Task: estimate the DFT-PBEsol result for rock salt titanium monocarbide.
Answer: cell volume per atom 10 Å³ per atom
In experiments on it, the volume is 10.13 Å³/atom (diffraction).

Task: estimate the DFT-PBEsol result for tetragonal CoPtSi4 (P4/mmm).
Answer: cell volume per atom 14 Å³ per atom

Q: What does MACE-MPA-0 (machine-learned potential) give for orthorhombic Cu3SbSe4 (Fmm2)?
A: The cell volume per atom is 24 Å³ per atom.
As measured, Cu3SbSe4 (I-42m) has a volume of 22.59 Å³/atom (diffraction).

Q: What does DFT-PBEsol give for Al2B2P3N (Pm)?
A: The cell volume per atom is 14 Å³ per atom.

Q: What does DFT-PBEsol give for rhombohedral CsLuS2 (R-3m)?
A: The cell volume per atom is 27 Å³ per atom.

Q: What does PBE+D3(BJ) give for monoclinic InVSe4 (P2/m)?
A: The cell volume per atom is 22 Å³ per atom.

Q: What does EAM (force field) give for L10 CuNi?
A: The cell volume per atom is 12 Å³ per atom.

Q: What does DFT-PBE give for TaWN2 (Imm2)?
A: The cell volume per atom is 11 Å³ per atom.

Task: estimate the PET-OMat-S (machine-learned potential) result for monoclinic Li2Ga2AlSn (Cm).
Answer: cell volume per atom 20 Å³ per atom

Q: What does PET-OMat-S+D3(BJ) (machine-learned potential) give for ZnCl2 (Pna21)?
A: The cell volume per atom is 25 Å³ per atom.
Experiment gives ZnCl2 (P21/c) a volume of 25.10 Å³/atom (diffraction).

Q: What does DFT-PBEsol give for M'-yttrium tantalate?
A: The cell volume per atom is 12 Å³ per atom.
In the lab, YTaO4 (P2/c) shows a volume of 12.21 Å³/atom (diffraction).

Task: estimate the MACE-MPA-0+D3(BJ) (machine-learned potential) result for ZrTi3S2O6 (C2/m).
Answer: cell volume per atom 13 Å³ per atom

Q: What does DFT-PBE give for orthorhombic Hf6ZrMoN4 (Imm2)?
A: The cell volume per atom is 15 Å³ per atom.

Q: What does MACE-MPA-0 (machine-learned potential) give for orthorhombic Cs4Ba3Na5 (Amm2) (remark: doubtful: it relaxed to a cell whose proportions differ from the given one's by over 8%)?
A: The cell volume per atom is 69 Å³ per atom.

Task: estimate the DFT-PBEsol result for cubic Li4Cl3F (Pm-3m).
Answer: cell volume per atom 15 Å³ per atom

Task: estimate the DFT-PBEsol result for monoclinic ZrTiGe2Si2 (C2).
Answer: cell volume per atom 16 Å³ per atom

Q: What does SevenNet-l3i5 (machine-learned potential) give for monoclinic Nb4As3P (C2)?
A: The cell volume per atom is 17 Å³ per atom.

Q: What does DFT (LDA) give for rhombohedral zinc germanium nitride (ZnGeN2) (R-3m)?
A: The cell volume per atom is 9 Å³ per atom.
Experiment gives ZnGeN2 (Pna21) a volume of 11.40 Å³/atom (diffraction).

Q: What does LAK give for defect chalcopyrite cadmium gallium selenide?
A: The cell volume per atom is 27 Å³ per atom.
When it is measured, the volume is 25.28 Å³/atom (diffraction).

Task: estimate the DFT (LDA) result for wurtzite aluminum nitride.
Answer: cell volume per atom 10 Å³ per atom
When it is measured, the volume is 10.43 Å³/atom (diffraction).

Task: estimate the PET-OMat-S (machine-learned potential) result for Ni2AuAg (C2/m).
Answer: cell volume per atom 14 Å³ per atom

Task: estimate the vdW-DF-cx result for tetragonal Ca2SeS (P4/mmm).
Answer: cell volume per atom 24 Å³ per atom

Task: estimate the DFT-PBEsol result for Bi2O2Se (I4/mmm).
Answer: cell volume per atom 18 Å³ per atom
Measurements on Bi2O2Se (I4/mmm) find a volume of 18.49 Å³/atom (diffraction).

Q: What does DFT-r2SCAN give for ilmenite cobalt(II) titanate?
A: The cell volume per atom is 10 Å³ per atom.
In the lab, CoTiO3 (R-3) shows a volume of 10.27 Å³/atom (diffraction).